Compound; Space group; Case; Theory; Remark; Result; experiment
MnIn12; Im-3; 3 GPa; vdW-DF-cx; -; calculated VBM–CBM gap 0.00 eV; -
Y2Re2CSi2; C2/m; 9 GPa; GGA-PBEsol; -; volume per atom 15.9 Å3/atom; -
ordered Cs0.5Rb1.5Cd2OS2; P1; -; SevenNet-l3i5 (machine-learned potential); -; compression modulus 23 GPa; -
UNi4Sn; F-43m; -; GGA-PBEsol; doubtful; average DOS within approximately ±0.2 eV of the Fermi level 1.594 states/eV per atom; -
PbMgSn3Se2Te3; Amm2; ε_biax = -0.5% in the (001) plane; PET-OMat-S (machine-learned potential); -; "total energy per atom referenced to zero strain 0.496 meV atom⁻¹; direction-averaged in-plane stress σip (positive for tension) -0.527 GPa"; -
TiSHCl; R3m; -; LDA; -; volume per atom 13.8 Å3/atom; -
CrHfCN; R3m; -; GGA-PBEsol; not the ground state; "average DOS within approximately ±0.2 eV of the Fermi level 0.559 states/eV per atom; avg. Fermi velocity vF 3.016 10⁵ m/s; spin polarization near EF 53.39 %; highest spin moment of any atom 2.203 μ_B"; -
Mn5ZnGa4; P4/mmm; ε_biax = +1.6% in the (001) plane; GGA-PBEsol; -; "average DOS within approximately ±0.2 eV of the Fermi level 0.539 states/eV per atom; spin polarization near EF -35.39 %; highest spin moment of any atom 2.578 μ_B; direction-averaged in-plane stress σip (positive for tension) 2.817 GPa"; -
arsenic monosulfide; C2/c; 1.5 GPa; TASK; doubtful; average electron effective mass 0.83 m0; -
NbMoC2; P-6; -; r²SCAN; doubtful: the average over energy may be far from the value at the Fermi level itself, and can even change the other way; average DOS within approximately ±0.4 eV of the Fermi level 0.549 states/eV per atom; -
IrTl2AsO8; Cmmm; -; SCAN+rVV10; -; calculated VBM–CBM gap 0.00 eV; -
KMg4Bi3; P4/mmm; -; GGA-PBEsol; -; "elastic stiffness coefficient c33 36.83 GPa; elastic stiffness coefficient c44 2.72 GPa; Poisson's ratio νH in the Hill approximation 0.337"; -
ordered PtSe1.8Te0.2; Cm; uniaxial strain ∥ [001]: -3.6%, transverse dimensions constant; GAM; -; average DOS within approximately ±0.4 eV of the Fermi level 0.291 states/eV per atom; -
La2Cu4P3; I-4m2; on the lattice of La2Pd4P3; GGA-PBEsol; -; "mean nearest-neighbour (NN) spacing 2.523 angstrom; average distance from the Cu site to its first coordination shell 2.453 angstrom"; -
C12H12N2Te2; P-1; 6 GPa; HISS; -; average electron effective mass 0.66 m0; -
ZnMoSe4; P2/c; -; TASK; -; average DOS within approximately ±0.4 eV of the Fermi level 0.369 states/eV per atom; -
C4Cl3CoO4Ge; R3; 1 GPa; SevenNet-l3i5+D3(BJ) (machine-learned potential); without LO-TO splitting; top zone-centre optical mode 2109 cm⁻¹; -
LiIr2AgO6; R3; +2% uniaxial strain along [11-20], other dimensions held; MACE-MPA-0 (machine-learned potential); -; "total energy per atom referenced to zero strain 3.398 meV atom⁻¹; uniaxial stress (+ tensile, − compressive) 4.888 GPa"; -
CaNi2Pd2Ga6; Amm2; -; r²SCAN; -; "a-axis lattice constant 3.906 angstrom; b-axis lattice constant 7.140 angstrom; lattice parameter c 12.43 angstrom; mass density 7.558 g/cc; mean nearest-neighbour (NN) spacing 2.525 angstrom"; -
Pb2FeTaO6; Pmm2; -1% uniaxial strain along [001]; HSE; not the ground state; highest spin moment of any atom 4.230 μ_B; unstrained Pb2FeTaO6 (alloy, R3m): ordered moment 3.08 μB (for Fe, 10 K, neutron powder diffraction)
ordered In0.2Al0.8P0.4As0.6; I-4m2; -; LDA; -; Debye temperature from elastic constants 387.6 K; -
ordered YIn0.5Ga0.5CO; P3m1; -; WC; doubtful: it includes the strain energy of another functional's geometry; heat of formation -1.28 eV atom⁻¹; -
Au2SnSb2; R-3m; ε_biax = -1.5% in the (0001) plane; HSE; -; volume per atom 23.8 Å3/atom; -
RuSe4; C2/m; -; PET-OMat-S (machine-learned potential); -; volume per atom 21.5 Å3/atom; -
M'-yttrium tantalate; -; under +2.4% shear between [010] and [001]; r²SCAN; -; average electron effective mass 1.72 m0; -
ordered Ge1.5Si1.5N4; R3; biaxially strained by +1.5% in the (0001) plane, cell otherwise fixed; AM05; -; calculated VBM–CBM gap 2.70 eV; -
Ta12NiRh3; Fm-3; -; PET-OMat-S (machine-learned potential); -; min. optical phonon freq. at Γ (imag. as negative) 81.51 cm⁻¹; -
AgHF2; P63/mmc; -; WC; -; average electron effective mass 0.58 m0; -
SrPtZn4; P-6m2; -; SevenNet-l3i5 (machine-learned potential); -; "elastic stiffness coefficient c44 26.31 GPa; Poisson's ratio νH in the Hill approximation 0.372; aggregate compressional wave velocity VP 3.438 km s⁻¹; aggregate shear-wave velocity VS 1.553 km s⁻¹; Debye temperature from elastic constants 194.8 K"; -
orthorhombic cesium lead tribromide; -; +2% axial strain in the [001] direction; DD-r2SCANH; -; calculated smallest direct gap 4.825 eV; -
A15 V3Ga; Pm-3n; spins ferromagnetic; GGA-PBEsol; -; average DOS within approximately ±0.2 eV of the Fermi level 1.829 states/eV per atom; -
CrB2; R-3m; -1.2% biaxial strain in the (10-10) plane; r²SCAN; -; "average DOS within approximately ±0.2 eV of the Fermi level 0.361 states/eV per atom; total energy per atom referenced to zero strain 5.423 meV atom⁻¹; direction-averaged in-plane stress σip (positive for tension) -9.387 GPa"; -